Simulation summary

When GaAlSb2 [R3m] (+1% biaxial strain in the (0001) plane) is calculated with PBEsol, the volume is 29.4 Å³/atom. We ran LDA (VWN) on EuCo2Si2 [I4/mmm] (-3% biaxial strain in the (001) plane, other dimensions held) and found that its largest spin moment on one atom is 6.507 μB. Experiment gives PbPt (P63/mmc) a volume of 21.49 Å³/atom (diffraction). We ran PET-OMAD-S (machine-learned potential) on hexagonal PbPt and found that its volume is 22.0 Å³/atom. When VWN2 [P4/mmm] is calculated with SevenNet-l3i5 (machine-learned potential), the elastic constant C11 is 439.0 GPa, the elastic constant C12 is 483.2 GPa, the elastic constant C13 is 316.2 GPa, the elastic constant C33 is 583.3 GPa and the elastic constant C44 is -19.06 GPa.